We ran PET-OMat-S (machine-learned potential) on Mg4Co (space group Ibam) and found that its cell volume per atom is 19.9 Å^3/atom.
When LaPdAl5 (space group P4/mmm) is calculated with vdW-DF3-opt1, the elastic stiffness coefficient c33 is 172.4 GPa, the elastic stiffness coefficient c44 is 46.13 GPa, the isotropic Poisson ratio (VRH) is 0.234, the vL (polycrystal) is 5.731 km s⁻¹, the transverse wave speed cT in a polycrystalline solid is 3.377 km s⁻¹ and the elastic-constant Debye temperature TD is 414.0 K.
We ran DFT (r2SCAN) on ZrPd6Ga (space group Amm2) and found that its cell volume per atom is 15.4 Å^3/atom.
When Nb6Pt7 (space group R-3m) is calculated with AM05 (remark: doubtful: it includes the strain energy of another functional's geometry), the E_f is -0.48 eV per atom.
When SrLa2SnO6 (space group R3) (R3 order with 40% unlike pairs) is calculated with hybrid DFT (HSE06) (remark: doubtful: a label or description may not fit the structure that was computed), the computed E_gap is 5.07 eV.
When Ca2Zr3O8 (space group C2/m) is calculated with mBEEF, the computed smallest direct gap is 4.497 eV.
We ran SCAN on fct iron platinum and found that its net magnetic moment μ is 1.75 μB per atom. Experiment gives it a net moment of 1.7 μB/atom.
When CoGe4 (space group P3121) is calculated with SevenNet-0 (machine-learned potential), the Hill shear modulus is 21.10 GPa, the Young's modulus (Voigt–Reuss–Hill average) is 58.72 GPa, the elastic stiffness coefficient c11 is 112.8 GPa, the elastic stiffness coefficient c12 is 72.44 GPa, the elastic stiffness coefficient c13 is 79.19 GPa and the elastic stiffness coefficient c33 is 130.6 GPa.